Calculated properties

| Crystal | Space group | Case | Method | Remark | Result | measured |
|---|---|---|---|---|---|---|
| ZrHfC₂ | P4/mmm | (110)-oriented surface, film thickness 9.3 Å | PBEsol | - | work function 4.1 eV | - |
| CrB | Cmcm | (001) surface, 8.7 Å film | r2SCAN | - | magnetic moment 0.2 μB/atom | - |
| Cs2SnCl6 | I4/mmm | - | r2SCAN+rVV10 | - | electron effective mass 0.54 m_e | - |
| vacancy-ordered double perovskite rubidium hexachlorozirconate | Fm3̄m | - | PBEsol | - | volume 29 Å³/atom | volume = 29.29 Å³/atom (diffraction) |
| KCsH₂F₄ | I422 | (100)-oriented surface, film thickness 5.9 Å | PBE+D3(BJ) | doubtful: the cells may differ in a second way, such as a distortion that only some of them made, so their differences needn't come from the stated change | ionization potential 7.7 eV | - |
| NiSBr | Pmmn | - | rev-vdW-DF2 | - | volume 20 Å³/atom | - |
| Sn₈CuAu | C222 | (010)-oriented surface, film thickness 11.6 Å | r2SCAN | - | work function 4.1 eV | - |
| Sc2ZnSiO6 | P21/c | neutral Zn vacancy, 40-atom cell | optB88-vdW | - | calculated widest gap near the Fermi level 4.476 eV; calculated gap between filled and empty levels 0.000 eV | - |
| face-centered cubic zirconium | - | (111)-oriented surface, film thickness 12.9 Å | PBEsol | - | mean distance to the nearest neighbour 3.070 Å; distance between the film's outermost nuclei 10.08 Å; shortest distance between two atoms 3.048 Å | - |
| nickel disilicide (NiSi₂) | Fm3̄m | Sb substituting for Si, site fraction 1/16 | PBE | - | lattice constant a 5.524 Å; mean distance from the doped site to its 4 nearest neighbours 2.488 Å; change in volume per atom 4.417 % | - |
| diamond (carbon) | - | (111)-oriented surface, 10.3 Å thick hydrogen-passivated film | PET-MAD-S 1.6 (machine-learned potential) | - | surface energy relative to the bulk and H2 molecules -0.774 J/m² | - |
| Al₄P₃As | Cm | - | HSE06@PBE | - | calculated band gap 2.2 eV | - |
| Hg₂Cd₄S₃Se₃ | P1 | neutral Se vacancy defect (next to 3 Cd and 1 Hg), 24 atoms/cell | r2SCAN | - | calculated widest gap near the Fermi level 1.299 eV; calculated gap between filled and empty levels 1.299 eV | - |
| Zn2SeTe | R3m | neutral Te vacancy, 28-atom cell, from the pure elements | PET-OMat-S (machine-learned potential) | - | formation energy 2.6 eV | - |
| SnHfS₃Se | Cm | - | rev-vdW-DF2 | - | volume 24 Å³/atom | - |
| NiZnTe₂ | P3̄m1 | (101̄0)-oriented surface, film thickness 7.3 Å | PBEsol | - | mean distance to the nearest neighbour 2.626 Å; distance between the film's outermost nuclei 6.126 Å; shortest distance between two atoms 2.581 Å | - |